| formula | symmetry | case | functional | remark | result | measured |
|---|---|---|---|---|---|---|
| BaLuO6Br | P312 | same cell size and shape as BaLuO6I | r2SCAN+D4 | - | lowest zone-center optical phonon frequency (negative if imaginary) 70.52 cm^-1; orientationally averaged electronic relative permittivity εr,∞ 3.563; n_avg (long-wavelength limit, mean over directions) 1.888 | - |
| SrHfPt2 intermetallic | P4/mmm | - | WC | - | near-Fermi-level density of states (DOS, window half-width ≈ 0.2 eV) 0.550 states/eV per atom; ⟨vF⟩ 4.981 10⁵ m/s | - |
| Sn2Sb2Te4Se | Cm | - | MACE-MPA-0 (machine-learned potential) | - | cell volume per atom 33.9 Å³ per atom | - |
| Zr2TiC3 (zirconium titanium carbide) | Immm | - | DFT (PBEsol) | - | computed band gap Eg 0.00 eV | - |
| Sc6AlN7 (scandium aluminum nitride) | Immm | (001) plane strained biaxially by +1.6% | optB86b-vdW | doubtful: the gap is so narrow that the bands may be crossed or inverted | computed band gap Eg 0.13 eV | - |
| GaAsO4 | I-4 | - | r2SCAN meta-GGA | - | cell volume per atom 16.3 Å³ per atom | GaAsO4 (P3121): volume = 13.63 Å³/atom (293 K, diffraction) |
| AuLi2Zn intermetallic | F-43m | - | HSE06 hybrid DFT | - | computed band gap Eg 0.00 eV | - |
| K2S (potassium sulfide) | Pnma | - | DD-r2SCANH+SOC | - | computed band gap Eg 4.68 eV | - |
| Co5Si (cobalt silicide) | P2/m | - | r2SCAN meta-GGA | - | near-Fermi-level density of states (DOS, window half-width ≈ 0.4 eV) 0.735 states/eV per atom; spin polarization around the Fermi energy -54.49 %; maximum phonon frequency at Γ (simulation cell) 338.9 cm^-1; largest local magnetic moment (spin contribution) 1.753 Bohr magnetons | - |
| Mn2AuGe (manganese gold germanide) | P4/mmm | - | MS-B86bl | - | total magnetic moment per atom 2.04 Bohr magnetons per atom | - |
| Au3P2 | P-4m2 | - | r2SCAN+SOC | - | near-Fermi-level density of states (DOS, window half-width ≈ 0.2 eV) 0.405 states/eV per atom | - |
| Y2Se3 | P-3m1 | - | DFT-LDA | without LO-TO splitting | highest Γ-point phonon frequency 212 cm^-1 | - |
| Fe3GaZn2 intermetallic | P6/mmm | - | HSE06 hybrid DFT | not the ground state | cell volume per atom 16.4 Å³ per atom | - |
| HfMoGe (hafnium molybdenum germanide) | Pnma | - | r2SCAN meta-GGA | - | lattice parameter a 6.978 Å; cell length b 3.531 Å; cell length c 8.315 Å; mass density 11.25 g cm⁻³; avg. NN distance rNN 2.624 Å; shortest Mo–X distance (X in the first shell) 2.559 Å | - |
| La2ZnPtO6 | R-3 | - | HSE06 hybrid DFT | - | conduction-band effective mass 1.00 m_e | - |
| Ca4SnPbTe6 (calcium tin lead telluride) | C2/m | - | DFT (PBEsol) | - | mh* (harmonic average over directions) 0.195 m_e; shear modulus (VRH average) 24.11 GPa; Hill Young's modulus EH 60.74 GPa; maximum phonon frequency at Γ (simulation cell) 191.9 cm^-1; Ca2SnTe3–Ca2PbTe3 mixing energy (Immm endmembers as reference) 0.024 meV atom⁻¹; νH 0.260 | - |